1. CoMnF4 (space group I4_1md, #109): r²SCAN+U volume 12.4 Å³/atom
2. ZrP2S6 (space group P4_2/m, #84): PBE volume 25.3 Å³/atom
3. PbSe (space group R-3c, #167): r²SCAN+rVV10 volume 30.5 Å³/atom; vs experiment: PbSe (Fm-3m): volume = 28.71 Å³/atom (diffraction)
4. Cu2OF2 (space group Fddd, #70): r²SCAN largest atomic moment 0.67 μB, magnetisation 0.00 T, lead of parallel spins over the best other order -18 meV per magnetic atom
5. NaPd3SiP (space group Imm2, #44): r²SCAN formation energy -0.59 eV/atom
6. Rh2MoO6 (space group P-31m, #162): HSE06 calculated band gap 0.78 eV
7. LaVRu4Ge3 (space group I4mm, #107): r²SCAN shear modulus 85 GPa, Young's modulus 218 GPa
8. Eu2HfZrO6 (space group I4/m): PBE largest atomic moment 6.70 μB, magnetisation 1.17 T, lead of parallel spins over the best other order 0.0 meV per magnetic atom
9. Mn2FeCl7 (space group P-1, #2): r²SCAN+rVV10 formation energy -1.44 eV/atom
10. Sr2SnSe4 (space group I4_1/a, #88): HSE06 calculated band gap 2.88 eV
11. Na2BiRuO6 (space group R-3): r²SCAN largest atomic moment 1.40 μB, magnetisation 0.00 T
12. TiVFeSb (space group F-43m, #216): r²SCAN density 7.48 g/cm³, energy above competing phases 272 meV/atom, cohesive energy 4.22 eV/atom, states at Fermi level 0.54 per eV per atom
13. YScMgCd (space group F-43m, #216): r²SCAN largest atomic moment 0.11 μB, magnetisation 0.03 T, size of the spin polarisation at Fermi level 22 %, lead of parallel spins over the best other order 1 meV per magnetic atom
14. KIr4O8 (space group I4/m): PBE formation energy -0.84 eV/atom
15. Mn2Ni2Zn (space group I4mm, #107): r²SCAN calculated band gap 0.00 eV
16. Pb2MgWO6 (space group Pnnm, #58): r²SCAN density 9.38 g/cm³, cohesive energy 5.32 eV/atom; vs experiment: Pb2MgWO6 (C2221): density = 9190 kg/m³